According to r2SCAN, cubic ZnS has a lattice parameter a of 5.389 angstrom, a mass per unit volume of 4.135 g cm⁻³, an average nearest-neighbor distance of 2.334 angstrom, a shortest S–neighbor distance in the first coordination shell of 2.334 angstrom and a longest center-to-vertex distance in the S coordination polyhedron of 2.334 angstrom. Experimentally, it has a = 5.405 Å (zincblende) and a density of 4.1 g/cm³ (zinc blende, average for mineral). At the r2SCAN level, trigonal PbGe₈Si₃ (P3m1) (at 1 GPa) shows a lattice parameter a of 4.003 angstrom, a cell parameter along the c axis of 19.92 angstrom, a mass per unit volume of 5.242 g cm⁻³, an average nearest-neighbor distance of 2.434 angstrom, a shortest Ge–neighbor distance in the first coordination shell of 2.387 angstrom and a longest center-to-vertex distance in the Ge coordination polyhedron of 2.698 angstrom. According to PBEsol, Pt2Ni2CuRu3 (Fmmm) (-1% biaxial strain in the (001) plane) has a lattice parameter a of 7.227 angstrom, a b lattice parameter of 7.306 angstrom, a cell parameter along the c axis of 7.751 angstrom, a mass per unit volume of 14.19 g cm⁻³, an average nearest-neighbor distance of 2.569 angstrom and a shortest Ru–neighbor distance in the first coordination shell of 2.569 angstrom. At the r2SCAN level, tI16-B₂CO (at 2.5 GPa) shows a lattice parameter a of 3.696 angstrom, a cell parameter along the c axis of 7.451 angstrom, a mass per unit volume of 3.238 g cm⁻³, an average nearest-neighbor distance of 1.584 angstrom, a shortest O–neighbor distance in the first coordination shell of 1.650 angstrom and a longest center-to-vertex distance in the O coordination polyhedron of 1.650 angstrom. At the PBEsol level, VRh (Cmmm) shows a lattice parameter a of 5.766 angstrom, a b lattice parameter of 6.617 angstrom, a cell parameter along the c axis of 2.757 angstrom, a mass per unit volume of 9.713 g cm⁻³ and an average nearest-neighbor distance of 2.482 angstrom. According to r2SCAN+D3(BJ), triclinic InSe₃ (P1) has a lattice parameter a of 4.089 angstrom, a b lattice parameter of 6.971 angstrom, a cell parameter along the c axis of 8.969 angstrom, a mass per unit volume of 5.028 g cm⁻³, an average nearest-neighbor distance of 2.459 angstrom and a mean bond length at the Se site for 2-fold coordination of 2.496 angstrom. According to r2SCAN, SnSi3 (R3m) (-0.8% biaxial strain in the (0001) plane) has a lattice parameter a of 4.011 angstrom, a cell parameter along the c axis of 19.97 angstrom, a mass per unit volume of 3.633 g cm⁻³, an average nearest-neighbor distance of 2.408 angstrom, a shortest Si–neighbor distance in the first coordination shell of 2.343 angstrom and a longest center-to-vertex distance in the Si coordination polyhedron of 2.600 angstrom. According to PBEsol, Ge2SiC (P3m1) has a lattice parameter a of 3.498 angstrom, a cell parameter along the c axis of 12.04 angstrom, a mass per unit volume of 4.824 g cm⁻³ and an average nearest-neighbor distance of 2.106 angstrom. At the r2SCAN level, monoclinic La₃Y₃InGa₂Ge₃ (C2) (-3% biaxial strain in the (001) plane) shows a lattice parameter a of 9.132 angstrom, a b lattice parameter of 10.95 angstrom, a cell parameter along the c axis of 6.183 angstrom, a mass per unit volume of 6.361 g cm⁻³, an average nearest-neighbor distance of 2.820 angstrom and a shortest Ge–neighbor distance in the first coordination shell of 2.575 angstrom. According to HSE06, tetragonal CuHg₂AlS₄ (I4̄) has a lattice parameter a of 5.633 angstrom, a cell parameter along the c axis of 11.07 angstrom, a mass per unit volume of 5.860 g cm⁻³ and an average nearest-neighbor distance of 2.351 angstrom. According to HSE06, cubic Rb₂LiAlCl₆ (Fm3̄m) has a lattice parameter a of 9.927 angstrom, a mass per unit volume of 2.835 g cm⁻³ and an average nearest-neighbor distance of 2.601 angstrom. At the r2SCAN level, monoclinic CaMg₅Se₆ (C2/m) shows a lattice parameter a of 6.804 angstrom, a b lattice parameter of 11.79 angstrom, a cell parameter along the c axis of 6.800 angstrom, a mass per unit volume of 4.103 g cm⁻³, an average nearest-neighbor distance of 2.711 angstrom and an interaxial angle β in the conventional cell of 109.5 degrees. According to r2SCAN+D3(BJ), trigonal SnInAsSe (P3m1) has a lattice parameter a of 4.058 angstrom, a cell parameter along the c axis of 8.194 angstrom, a mass per unit volume of 5.505 g cm⁻³ and an average nearest-neighbor distance of 2.643 angstrom. According to r2SCAN, trigonal Ge₅C (P3m1) has a lattice parameter a of 3.779 angstrom, a cell parameter along the c axis of 9.314 angstrom, a mass per unit volume of 5.408 g cm⁻³ and an average nearest-neighbor distance of 2.225 angstrom. At the r2SCAN+rVV10 level, orthorhombic SnO (Pmn2₁) shows a lattice parameter a of 3.303 angstrom, a b lattice parameter of 5.765 angstrom, a mass per unit volume of 5.880 g cm⁻³, an average nearest-neighbor distance of 2.118 angstrom, a shortest O–neighbor distance in the first coordination shell of 2.118 angstrom and a longest center-to-vertex distance in the O coordination polyhedron of 2.127 angstrom. Experimentally, SnO (tetragonal, P4/nmm) has a density of 6.446 g/cm³ (273 K). According to r2SCAN, Ga2AlPSb2 (P3m1) (-0.75% uniaxial strain along [1-100]) has a lattice parameter a of 4.171 angstrom, a cell parameter along the c axis of 10.32 angstrom, a mass per unit volume of 4.688 g cm⁻³, an average nearest-neighbor distance of 2.504 angstrom, a shortest P–neighbor distance in the first coordination shell of 2.359 angstrom and a longest center-to-vertex distance in the P coordination polyhedron of 2.514 angstrom. According to r2SCAN, trigonal In₂GaNSb₂ (P3m1) (+3% biaxial strain in the (11-20) plane) has a lattice parameter a of 4.217 angstrom, a cell parameter along the c axis of 10.78 angstrom, a mass per unit volume of 5.737 g cm⁻³, an average nearest-neighbor distance of 2.427 angstrom, a shortest Sb–neighbor distance in the first coordination shell of 2.600 angstrom and a longest center-to-vertex distance in the Sb coordination polyhedron of 2.955 angstrom. According to r2SCAN, monoclinic TiHfTaGe₆ (P2) (at 3 GPa) has a lattice parameter a of 4.942 angstrom, a b lattice parameter of 6.813 angstrom, a cell parameter along the c axis of 4.952 angstrom, a mass per unit volume of 9.672 g cm⁻³, an average nearest-neighbor distance of 2.659 angstrom and a shortest Ta–neighbor distance in the first coordination shell of 2.678 angstrom. At the r2SCAN level, Cs2ZnF5 (P4/mmm) (+2% biaxial strain in the (001) plane) shows a lattice parameter a of 6.555 angstrom, a cell parameter along the c axis of 4.079 angstrom, a mass per unit volume of 4.038 g cm⁻³, an average nearest-neighbor distance of 2.223 angstrom, a shortest Cs–neighbor distance in the first coordination shell of 3.115 angstrom and a longest center-to-vertex distance in the Cs coordination polyhedron of 3.278 angstrom. According to r2SCAN+D3(BJ), CdI2-type ZrTe₂ (+1% uniaxial strain along [11-20]) has a lattice parameter a of 3.990 angstrom, a cell parameter along the c axis of 6.691 angstrom, a mass per unit volume of 6.199 g cm⁻³, an average nearest-neighbor distance of 2.900 angstrom, a shortest Te–neighbor distance in the first coordination shell of 2.900 angstrom and a longest center-to-vertex distance in the Te coordination polyhedron of 2.907 angstrom. In experiments on unstrained ZrTe2 (P-3m1), a = 3.956, c = 6.657 Å and the density is 6.38 g/cm³. At the HSE06+D3 level, orthorhombic Sb₂Se₃ (-2% uniaxial strain along [001]) shows a lattice parameter a of 12.18 angstrom, a b lattice parameter of 3.976 angstrom, a cell parameter along the c axis of 11.32 angstrom, a mass per unit volume of 5.818 g cm⁻³, an average nearest-neighbor distance of 2.629 angstrom and a shortest Sb–neighbor distance in the first coordination shell of 2.585 angstrom. As measured, Sb2Se3 (Pnma) has a = 11.788, b = 3.979, c = 11.635 Å (300 K, powder XRD, on the paper's own axes). As measured, unstrained Sb2Se3 (orthorhombic, Pnma) has a density of 5.8 g/cm³. According to r2SCAN, orthorhombic Al₅NP₄ (Imm2) has a lattice parameter a of 3.709 angstrom, a b lattice parameter of 18.77 angstrom, a cell parameter along the c axis of 5.192 angstrom, a mass per unit volume of 2.506 g cm⁻³ and an average nearest-neighbor distance of 2.186 angstrom. At the HSE06 level, orthorhombic Sr₂MgSb₂ (Cmc2₁) (-0.8% uniaxial strain along [001]) shows a lattice parameter a of 4.777 angstrom, a b lattice parameter of 17.89 angstrom, a cell parameter along the c axis of 7.968 angstrom, a mass per unit volume of 4.321 g cm⁻³, an average nearest-neighbor distance of 3.050 angstrom and a shortest Sb–neighbor distance in the first coordination shell of 2.839 angstrom. At the r2SCAN level, trigonal Si₁₁C (P3m1) shows a lattice parameter a of 3.718 angstrom, a cell parameter along the c axis of 18.56 angstrom, a mass per unit volume of 2.399 g cm⁻³ and an average nearest-neighbor distance of 2.239 angstrom.